First-principles data

DFT (PBEsol) predicts that a Hf_Ta center in BaTa3O6 (R3m, no. 160) (16.7% Hf doping) has a density of states within about 0.4 eV of the Fermi level of 0.339 states/eV per atom.

PBE+D3(BJ) gives AlNbN2Br2 (Pm, no. 6) (remark: doubtful) a hole mass (harmonic mean over directions) of 0.513 m_e.

Measurements on bulk SiO2 (P42/mnm) find an optical gap of 8.75 eV (single crystal, 290 K, optical absorption threshold). DFT (PBE) gives the (010) face of SiO2 (Pna21, no. 33) (film 14.2 angstroms in thickness) a calculated smallest direct gap of 3.788 eV.

rev-vdW-DF2 gives a 2D sheet of 1T-CrTe2 (4 monolayers) a net magnetic moment of 0.81 μB per atom.

DFT (PBE) gives the (11-20) surface of Pb3SSeTe (P3m1) (8.9 Å film) a mean distance to the nearest neighbour of 2.858 Å, a distance between the film's outermost nuclei of 7.193 Å and a shortest distance between two atoms of 2.751 Å.

DFT (PBEsol) predicts that SiGe (R3m) has a lattice constant a of 3.932 Å and a lattice constant c of 48.07 Å.

r2SCAN meta-GGA predicts that a 2D sheet of ordered W0.5Mo0.5O3 (Pm, no. 6) (2 monolayers) (remark: doubtful) has an electron affinity of 7.09 eV.

DFT-LDA gives Bi substituting for Zr in HfZrN2 (P-3m1) (1 in 8) a lattice constant a of 3.142 Å, a lattice constant c of 10.87 Å, a mean distance from the doped site to its 6 nearest neighbours of 2.419 Å and a change in volume per atom of 2.180 %.

DFT (PBEsol) gives Cd8Se3STe4 (P3m1, no. 156) a formation energy of -0.45 eV per atom.

RPBE predicts that Cd substituting for Cu in CuZnAl4 (I422) (1 in 4) (remark: doubtful: it includes the strain energy of another functional's geometry) has a substitution energy of 1.44 eV.

DFT (PBEsol) predicts that the (100) face of Sr2GaTaO6 (I4/m, no. 87) (film 8.3 angstroms in thickness) has an ionization potential of 5.88 eV.

DFT (PBEsol) gives Ba2LaTaO6 (C2/m, no. 12) a formation energy of -3.17 eV per atom.

In experiments on ZrO2 (phase not stated), the electron affinity is 2.5 eV. HSE06@PBE gives the (100) face of rutile-type ZrO2 (film 7.4 angstroms in thickness) an electron affinity of 3.21 eV.

optB88-vdW gives the (010) face of CrTiHfN3 (Imm2, no. 44) (film 8.6 angstroms in thickness) a work function of 3.10 eV.

DFT (PBE) predicts that a Bi_Pb center in PbSiC2 (R3m, no. 160) (with 25% bismuth and -1% equibiaxial strain parallel to (0001) in the ordered crystal's frame) has a lattice constant a of 3.384 Å, a lattice constant c of 17.42 Å, a mean distance from the doped site to its 4 nearest neighbours of 2.285 Å and a change in volume per atom of 2.015 %.

DFT-LDA gives the (110) face of L21 TiFe2Sn (film 4.2 angstroms in thickness) (remark: doubtful: it includes the strain energy of another functional's geometry) a surface energy of 2.17 J/m².

HSEsol gives 6H-Ba4Ta2O9 (P63/m, no. 176) a calculated widest gap near the Fermi level of 5.641 eV and a calculated gap between filled and empty levels of 5.641 eV.

HSE06@PBE gives the (100) face of Ga3PAs2 (Imm2, no. 44) (film 3.9 angstroms in thickness) a calculated band gap of 2.32 eV.

AM05 gives ordered HgSe0.5S0.5 (P-4m2, no. 115) an energy of mixing from HgSe and HgS in the F-43m structure of 5.900 meV/atom.

DFT (PBE) predicts that B2 ZrRu (Pm-3m, no. 221) has a density of states within about 0.4 eV of the Fermi level of 0.331 states/eV per atom.

DFT-LDA gives a V_Cd^{×} center in a sheet of CdNiTiTe4 (28-atom simulation cell, with respect to the elemental phases) (remark: doubtful: it includes the strain energy of another functional's geometry) a formation energy of 0.90 eV.

DFT (PBE) gives the (100) face of Ti2Co4AgAl (Cmmm, no. 65) (film 9.1 angstroms in thickness) a density of states within about 0.2 eV of the Fermi level of 0.667 states/eV per atom.

MACE-MPA-0+D3(BJ) (machine-learned potential) gives C substituting for N in Al3NO3 (R-3m) (1 in 4) a substitution energy of 4.01 eV.

In the lab, the (110) surface of ZnTe (F-43m) shows an ionisation energy of 5.75 eV ((110) face). DFT (PBE) predicts that the (110) face of zinc-blende ZnTe (film 8.7 angstroms in thickness) has an ionization potential of 5.23 eV.

DFT-LDA gives a Nb_Pt^{×} center (5-fold site) in NbPt2Si3 (Pmc21, no. 26) (24-atom simulation cell, with respect to the elemental phases) a formation energy of 2.39 eV.

DFT (PBE) gives a neutral N vacancy (site 2 of 4) in InYSc2N4 (Pmm2) (32-atom cell) (remark: doubtful) a net spin moment of the cell of 0.128 μB and a largest spin moment on one atom of 0.013 μB.

MACE-MPA-0 (machine-learned potential) predicts that the (100) face of Fe3CoNi3 (Imm2, no. 44) (film 4.9 angstroms in thickness) has a surface energy of 2.36 J/m².

DFT-LDA predicts that a neutral Si vacancy (site 5 of 5) in SnSi5 (P31m) (36-atom cell) has a calculated gap between filled and empty levels of 0.000 eV.

HSE06@PBE predicts that LuBiAl2O6 (R3, no. 146) has a calculated band gap of 4.25 eV.

DFT (PBE) predicts that a V_O^{×} center (site 6 of 6) in Pb3ZrTi2O9 (P4mm, no. 99) (supercell of 30 atoms) (remark: doubtful) has a net spin moment of the cell of 0.128 μB and a largest spin moment on one atom of 0.026 μB.

DFT (PBEsol) predicts that the (100) face of α-ThSi2-type LaSi2 (film 4.3 angstroms in thickness) has a surface energy of 1.18 J/m².

DFT (PBEsol) predicts that the (100) face of Hf2TiN3 (C2/m, no. 12) (film 19.9 angstroms in thickness) (remark: doubtful) has a density of states within about 0.2 eV of the Fermi level of 0.353 states/eV per atom.